Within PBEsol, orthorhombic intermetallic Mg<sub>2</sub>CdSc<sub>6</sub>Zn<sub>3</sub> (space group Cmmm, no. 65) is found to have a calculated band gap of 0.00 eV.
Within PET-OMat-S+D3(BJ) (machine-learned potential), orthorhombic barium metaniobate (BaNb<sub>2</sub>O<sub>6</sub>) (space group Pbam, no. 55) is found to have a volume of 14.3 Å³/atom. When BaNb2O6 (P21/c) is measured, the volume is 13.86 Å³/atom (diffraction).
CaGaSiN (space group P4/nmm) was studied in PET-OMAD-S (machine-learned potential), where its elastic constant C11 equals 88.80 GPa, its elastic constant C12 equals 59.22 GPa, its elastic constant C13 equals 62.85 GPa, its elastic constant C33 equals 169.5 GPa and its elastic constant C44 equals -102.9 GPa.
rhombohedral Al<sub>5</sub>AsSb<sub>4</sub> (space group R3m, no. 160) was studied in r2SCAN, where its hole mass (harmonic mean over directions) equals 0.217 m_e.
Within HSE06, orthorhombic intermetallic La<sub>2</sub>PtAgZn<sub>4</sub> (space group Amm2, no. 38) is found to have a calculated band gap of 0.00 eV.
Within rev-vdW-DF2, orthorhombic intermetallic Zr<sub>4</sub>AgAl<sub>3</sub> (space group Pmmm, no. 47) is found to have a density of states within about 0.2 eV of the Fermi level of 0.788 states/eV per atom.
CaIrO3-type magnesium metagermanate ((010) biaxial strain, ε = -1%) was studied in r2SCAN, where its lowest optical phonon at the zone centre (negative if imaginary) equals 128.4 cm⁻¹, its mean electronic relative permittivity equals 3.612 and its long-wavelength refractive index (mean over directions) equals 1.901. Experimentally, unstrained MgGeO3 (phase not stated) has a refractive index of 1.755 (at 589 nm, middle principal value).
tetragonal AgCd<sub>2</sub>GaTe<sub>4</sub> (silver cadmium gallium telluride) (space group I-42m, no. 121) ((001) biaxial strain, ε = -0.5%) was studied in r2SCAN (remark: without LO-TO splitting), where its highest zone-center phonon frequency equals 195 cm-1.